DFT results

Task: estimate the HSE06 result for Bi2TeCl (space group R-3m).
Answer: calculated energy band gap 0.00 eV

Q: What does r2SCAN+rVV10 give for 2H-plumbous iodide?
A: The CBM effective mass is 0.37 m_e.

Q: What does r²SCAN give for lanthanum oxytelluride (space group I4/mmm)?
A: The calculated energy band gap is 2.46 eV.

Q: What does PBEsol give for LaRh2Sn2 (space group P4/nmm)?
A: The ρ is 9.07 g cm⁻³ and the total DOS at the Fermi energy is 0.67 per eV per atom.

Task: estimate the PBEsol result for LiTiRuGe (space group F-43m).
Answer: ρ 7.06 g cm⁻³ and total DOS at the Fermi energy 1.28 per eV per atom

Q: What does r2SCAN+D4 give for GeSbTe2I (space group P-3m1)?
A: The enthalpy of formation is -0.16 eV atom⁻¹.

Q: What does G0W0 from r2SCAN give for Ga3AsS3 (space group Pmn2_1) (start: r²SCAN)?
A: The minimum direct band gap Eg (G0W0 on r2SCAN) is 2.28 eV and the offset of the smallest direct gap above the band gap in G0W0 starting from r2SCAN is 0.00 eV.

Q: What does r2SCAN+D4 give for 1T-PtSe2 (space group P-3m1)?
A: The cell volume per atom is 21.6 Å3/atom.
As measured, PtSe2 (P-3m1) has a volume of 20.18 Å³/atom (diffraction).